First-principles data

According to r²SCAN with independent particles and HSE06's gap, at long wavelengths, CaTa2O6 (Pnma) (on the r2SCAN structure) has a refractive index of 2.07 and a birefringence of 0.0797.

According to BEEF-vdW, NaCaB5O6(OH)6·5H2O (P-1) has an isotropic shear modulus of 12.7 GPa, an isotropic Young's modulus of 32.9 GPa, an isotropic Poisson's ratio of 0.291, an elastic constant C11 of 59.5 GPa, an elastic constant C12 of 11.1 GPa and an elastic constant C13 of 11.4 GPa.

At the PBEsol+U, on the crystal relaxed again in that level, rhombohedral CuCrO2 (R-3m) shows a highest phonon at Γ with LO-TO splitting of 755 cm⁻¹.

At the LAK level, LaAu (Pnma) shows a formation energy of -0.86 eV/atom.

At the HSE06+D3 level, orthorhombic YFeO3 (Pnma) shows a calculated band gap of 3.63 eV. When it is measured, the band gap is 2.6 eV (n-type).

At the MS2 level, C40 TaSi2 (P6422) shows a formation energy of -0.36 eV/atom. Measurements on TaSi2 (P6422) find a formation enthalpy of -28 kcal/mol (approximate value).

According to revPBE+D3, double perovskite Ba2MgWO6 (remark: the highest polar mode's) has a TO phonon at Γ of 587 cm⁻¹.

According to GGA-PBE, BaGd2CuO5 (Pnma) has a spin moment of Gd of 6.80 μB and a spin moment of Cu of 0.54 μB.

At the GGA-PBEsol level, Ca2Mg5Si8O22(OH)2 (C2/m) shows a calculated least direct gap of 4.94 eV.

According to r²SCAN+rVV10, hexagonal Laves phase ScFe2 (P63/mmc) has a volume of 14.4 Å³/atom. Experiment gives ScFe2 (Fd-3m) a volume of 14.53 Å³/atom (diffraction).

According to LDA, half-Heusler TiCoSn has a net magnetic moment of 0.00 μB/atom. Measurements on it find a saturation moment per atom of 0.119 μB (C1_b half-Heusler).

At the PBE+D3 level, YbFe2O4 (R-3m) (remark: D3 may have made this false) shows a formation energy of -1.87 eV/atom.

At the PBE0 level, orthorhombic KNb3O8 (Cmcm) (structure relaxed at the r²SCAN level) shows a calculated band gap of 4.88 eV. Experiment gives it an optical gap of 3.06 eV (solid-state synthesis, photocatalyst powder).

According to vdW-DF-cx, NaMnF3 (Pnma) has a lattice constant a of 5.784 Å, a lattice constant b of 8.009 Å and a lattice constant c of 5.541 Å. Experimentally, it has a = 5.747, b = 8.004, c = 5.548 Å (diffraction, on the paper's own axes).

According to vdW-DF2, chalcopyrite MgSiP2 (I-42d) has a volume of 22.0 Å³/atom. Experiment gives it a volume of 20.65 Å³/atom (diffraction).

At the LDA level, cubic Fe2CoGa (F-43m) shows a lattice constant a of 5.569 Å.